Calculated properties

| compound | space group | case | functional | G [GPa] | elastic modulus (E) [GPa] | experiment |
|---|---|---|---|---|---|---|
| Ti4Sn2O9 | C2 | - | DFT-r2SCAN | 26 | 64 | - |
| Mg2InTaO6 | R3, no. 146 | - | DFT-PBEsol | 79 | 205 | - |
| ZnTa4S8 | P6_3/mmc, no. 194 | - | DFT-r2SCAN | 47 | 117 | - |
| Ba18NiHf8O36 | I4/mmm, no. 139 | - | r2SCAN+U | 61 | 156 | - |
| LaY2O4 | R-3m, no. 166 | - | r2SCAN+rVV10 | 56 | 148 | - |
| KSc2ThTe2 | P4/mmm, no. 123 | - | DFT-r2SCAN | 27 | 66 | - |
| CaO2 | I4/mcm | - | DFT-r2SCAN | 64 | 163 | - |
| Be5Sb2Te4 | Pnma, no. 62 | - | r2SCAN+rVV10 | 41 | 99 | - |
| MgNi3N | Pm-3m | - | DFT-r2SCAN | 69 | 184 | - |
| Sc2NiGe6 | Cmce, no. 64 | - | DFT-r2SCAN | 70 | 171 | - |
| Ni2B | Pa-3, no. 205 | - | DFT-r2SCAN | 58 | 160 | - |
| Li2WN2 | P63/mmc | - | DFT-r2SCAN | 136 | 313 | - |
| LaCuSb2 | I4/mmm | - | DFT-r2SCAN | 33 | 86 | - |
| MnCrO4 | Cmcm, no. 63 | - | r2SCAN+U | 40 | 98 | - |
| Zn3AsTe2 | Pbca, no. 61 | - | r2SCAN+rVV10 | 27 | 70 | - |
| Ta6B4C5 | C2/m, no. 12 | spin-unpolarized | DFT-r2SCAN | 218 | 533 | - |
| TlInS2 | R-3m, no. 166 | - | DFT-r2SCAN | 26 | 66 | - |
| Ba3MoO6 | P2_1/c, no. 14 | - | DFT-r2SCAN | 30 | 82 | - |
| HfCu2As2 | P-3m1, no. 164 | - | DFT-r2SCAN | 48 | 128 | - |
| Ti2Pd2Pt | Cmcm | - | DFT-r2SCAN | 45 | 124 | - |
| LaHg2Ga3 | Cmcm | - | DFT-r2SCAN | 12 | 34 | - |
| Co2Ni3Pt6 | I4/mmm, no. 139 | - | DFT-PBEsol | 109 | 287 | - |
| cubic HfV2O7 | Pa-3, no. 205 | - | r2SCAN+U | 34 | 89 | HfV2O7 (Pa-3): Young's modulus 73 GPa (film, nanoindentation) |
| Na2Mg5Al18O32F2 | R-3m | - | DFT-r2SCAN | 59 | 154 | - |